DFT results

[PBEsol] ilmenite-type MnGeO3 [R-3], Bi substituting for Ge, 1 in 8: length of lattice vector a = 5.114 Å, unit-cell edge length c = 14.21 Å, average of the 6 shortest interatomic distances from the doping site = 2.290 Å, volumetric strain based on volume per atom = 2.547 %
[HSE06] TiRuTe [F4̄3m], (1 1 0) surface plane, 10.7 Å thick: ionization energy = 4.4 eV
[PBEsol] HfCoNiSi₂ [I4̄m2]: DOS within ~0.4 eV of EF = 0.635 states/eV per atom, spin polarization around the Fermi energy = 0.77 %, largest on-site spin moment = 0.332 μB
[HSE06@PBE] AuTeI [P21/c]: theoretical direct band gap = 1.618 eV [experiment: optical gap = 0.9 eV (approximate value, spectral reflectance)]
[PBE] soda ash (Na₂CO₃) [C2/m]: mean clamped-ion dielectric constant = 2.325, isotropically averaged refractive index n(λ → ∞) = 1.525 [experiment: refractive index = 1.535 (powder)]
[r2SCAN+D3(BJ)-ATM] baddeleyite-type TaNO, (0 1 0) surface plane, 7.6 Å thick: theoretical direct band gap = 0.947 eV [experiment: bulk TaNO (P21/c): smallest direct gap = 2.67 eV (powder, optical)]
[LDA] GeSi₂N₄ [Cc], substitutional vanadium on the Si site (site 1 of 2), substituted fraction x = 1/8: total spin moment ms of the cell = 1 μB, largest on-site spin moment = 0.678 μB
[MACE-MPA-0 (machine-learned potential)] W₂MoSi₆ [C2/m], (1 0 0) surface plane, 7.8 Å thick: surface energy per unit area = 2.3 J/m^2
[LDA] PbSn4Se5 [I4/mmm], (100) surface, 8.5 Å film (remark: doubtful: it includes the strain energy of another functional's geometry): surface energy per unit area = 0.5 J/m^2
[PBE] B2 MnPd, neutral V_{Pd} defect, 32-atom supercell: mean outward displacement of first-shell atoms from the defect site = -0.106 Å, maximum atomic displacement in the host lattice = 0.106 Å
[LDA] LiIn [Pm3̄m]: DOS within ~0.4 eV of EF = 0.306 states/eV per atom
[PBEsol] TiGeO4 [Cmmm], In substituting for Ge, 1 in 4: ΔE_sub = 2.4 eV
[PBEsol] Al₃InPAs₂Sb [Amm2], neutral Sb_{P} defect, 32-atom supercell: DOS within ~0.4 eV of EF = 0.369 states/eV per atom
[HSE06@PBE] cadmium(II) chloride (CdCl₂) [R3̄m], two-dimensional crystal, 1L: theoretical direct band gap = 5.279 eV [experiment: bulk CdCl2 (R-3m): band gap = 6.4 eV (single crystal, near-normal-incidence reflectance)]
[PBEsol] CdBiS₂Cl [Pnma]: theoretical direct band gap = 1.915 eV
[r²SCAN] SnSi₇C₈ [Pm], neutral C_{Si} defect (site 5 of 7), 32-atom supercell: mean outward displacement of first-shell atoms from the defect site = -0.164 Å, maximum atomic displacement in the host lattice = 0.192 Å